DFT results

formula & space group & functional & cell volume per atom [Å³ per atom] & lab value \\
\hline
Cu3PS4 & Pmn21 & r2SCAN meta-GGA & 17.1 & volume 17.52 Å³/atom (diffraction) \\